1. In₂GaBAs₄ (I4̄, tetragonal): PET-OMAD-S (machine-learned potential) C44 46.79 GPa
2. Al5PAs3Sb (R3m): DFT (PBEsol) incompressibility 70 GPa
3. MoReSe₄ (Cm, monoclinic), at the lattice parameters of MoReS₄: r2SCAN+rVV10 DOS within ~0.2 eV of EF 0.351 states/eV per atom
4. YScNb₂O₈ (P2, monoclinic): DFT (PBEsol) mean atomic volume 11.6 A^3/atom
5. Pb₂ZrTiO₆ (R3m, rhombohedral), -1% (0001) biaxial strain: DFT (PBEsol) calculated lowest direct bandgap 2.772 eV
6. Ni₆CSn₂ (P6̄2m, hexagonal): MACE-MPA-0 (machine-learned potential) formation enthalpy 0.05 eV/atom
7. Ni₄Ge₃Si₃ (P6̄m2, hexagonal): DFT (PBEsol) DOS within ~0.2 eV of EF 0.291 states/eV per atom
8. hexagonal-diamond Ge (P63/mmc), +1.6% uniaxial strain along [11-20]: DFT (r2SCAN) (remark: without LO-TO splitting) ω_max(Γ) 297 1/cm; vs lab value: unstrained Ge (4-layer polytype, P63/mmc): highest zone-centre phonon 299 cm⁻¹ (powder, Raman)
9. W₃MoS₆Se₂ (Imm2, orthorhombic): GFN1-xTB (tight binding) mean atomic volume 17.6 A^3/atom
10. Co₃NiSi₈ (C2/m, monoclinic): DFT (PBEsol) formation enthalpy -0.58 eV/atom
11. sibirskite (CaHBO₃), -1% (001) biaxial strain: HSE06@PBE calculated band-gap energy 6.72 eV
12. Cs₂CdZnO₃ (Pc, monoclinic), ε_biax = +3% in the (100) plane, all other strains zero: DFT (PBEsol) (remark: doubtful) hole effective mass (harmonic mean over directions) 1.864 m0
13. Li₄In₂SbAs (P4/mmm, tetragonal): DFT (PBEsol) calculated band-gap energy 0.00 eV
14. GeSi₄C₅ (I4̄m2, tetragonal): PET-OMat-S (machine-learned potential) mean atomic volume 10.8 A^3/atom
15. BeO (P42/mnm): DFT (PBEsol) ρ 2.901 g/cm3, average nearest-neighbor distance 1.618 angstrom, a-axis length 4.614 angstrom, c-axis length 2.690 angstrom, minimum distance from Be to any other atom 1.618 angstrom; vs lab value: density 2.69 g/cm³ (β, tetragonal, theoretical density, high-temperature phase), a = 4.75, c = 2.74 Å (β, high-temperature phase, prepared at 2100 C, X-ray diffraction)
16. rock-salt GaN (Fm-3m): DFT (r2SCAN) me* 0.24 m0; vs lab value: GaN (wurtzite, P63mc): electron mass 0.2 m_e
17. In₂BPSb₂ (P3m1, trigonal): PET-OMAD-S (machine-learned potential) formation enthalpy 0.22 eV/atom
18. SiPSe₃ (P2₁/c, monoclinic): PET-OMAD-S (machine-learned potential) (remark: without LO-TO splitting) ω_max(Γ) 463 1/cm
19. rock-salt HfN (Fm3̄m, cubic): LAK mean atomic volume 11.8 A^3/atom; vs lab value: volume 11.53 Å³/atom (diffraction)
20. VSnPtSe6 (P3m1): rev-vdW-DF2 DOS within ~0.2 eV of EF 0.371 states/eV per atom, spin polarisation near the Fermi level 71.63 %, maximum spin magnetic moment on a single atom 1.437 Bohr magnetons
21. CaW6O18 (P6/mmm): PET-MAD-S 1.6 (machine-learned potential) mean atomic volume 14.3 A^3/atom
22. SrHgPBr (Pmm2, orthorhombic): PBE+D3(BJ) (remark: without LO-TO splitting) ω_max(Γ) 330 1/cm
23. In3Ga2P5 (R3m), +0.75% uniaxial strain along [11-20]: PET-OMat-S (machine-learned potential) mean atomic volume 24.3 A^3/atom
24. MnNbBr₆ (P3̄1m, trigonal): rev-vdW-DF2 mean atomic volume 28.6 A^3/atom